{"compound": "β-Mg2P2O7", "method": "GGA-PBEsol", "average volume per atom [Å^3/atom]": 11, "experiment": "volume 10.69 Å³/atom (diffraction)"}
{"compound": "MgV2O6", "space_group": "C2/c", "method": "OFR2", "computed band gap E_g [eV]": 3.0}